How well do first-principles methods describe Cs2AgTaS4 (Fddd)?

### Volume
| source | value | notes |
|---|---|---|
| GGA-PBEsol | 31.53 Å³/atom | calculated |
| r²SCAN | 33.3 Å³/atom | calculated |
| GGA-PBE | 34.2 Å³/atom | calculated |
| AM05 | 32.84 Å³/atom | calculated |
| r2SCAN+rVV10 | 31.81 Å³/atom | calculated |
| MACE-MPA-0 (machine-learned potential) | 34.5 Å³/atom | calculated |
| PET-MAD-S 1.6 (machine-learned potential) | 32.96 Å³/atom | calculated |
| PET-OMAD-S (machine-learned potential) | 31.45 Å³/atom | calculated |
| HSEsol | 31.52 Å³/atom | calculated |
| measured | 32.40 Å³/atom | diffraction |